{"compound": "tetragonal URuGa5", "space_group": "P4/mmm, no. 123", "method": "PBEsol+SOC", "N(E) within ~0.4 eV of EF [states/eV per atom]": 0.851, "largest single-site spin moment (m_max) [μB]": 1.287, "maximum absolute site-resolved orbital moment m_orb [μB]": 1.423}
{"compound": "tetragonal TiAl8", "space_group": "I4/mmm, no. 139", "method": "r²SCAN", "a-axis lattice constant [Å]": 8.592, "c lattice constant [Å]": 3.893, "density ρ [g cm⁻³]": 3.048, "average nearest-neighbor distance [Å]": 2.791}
{"compound": "CuNbO3", "space_group": "P21/c", "method": "r²SCAN", "computed Eg [eV]": 0.81, "observed": "CuNbO3 (C2/m): band gap 1.89 eV (powder, diffuse reflectance)"}
{"compound": "rhombohedral Ga2Al2BAs5", "space_group": "R3m, no. 160", "system": "[0001] axis strained by -3.6%, remaining dimensions unchanged", "method": "HSE06", "computed Eg [eV]": 0.94}
{"compound": "tetragonal Ni6AlTe2", "space_group": "I4mm, no. 107", "system": "uniaxial [001] strain of +3%", "method": "LAK", "N(E) within ~0.2 eV of EF [states/eV per atom]": 0.571}
{"compound": "LuFeGe2", "space_group": "Cmcm", "system": "-1.5% biaxial strain in the (001) plane", "method": "r²SCAN", "a-axis lattice constant [Å]": 3.990, "lattice constant b [Å]": 16.55, "c lattice constant [Å]": 4.125, "density ρ [g cm⁻³]": 9.172, "average nearest-neighbor distance [Å]": 2.449, "shortest center-to-vertex distance in the Lu coordination polyhedron [Å]": 3.015}
{"compound": "triclinic AgAu5In4Sb4", "space_group": "P-1, no. 2", "system": "1.5 GPa", "method": "PBEsol", "cell volume per atom [Å^3/atom]": 23.0}
{"compound": "orthorhombic Ti6NbAl5", "space_group": "Cmmm, no. 65", "method": "r²SCAN", "cell volume per atom [Å^3/atom]": 16.3}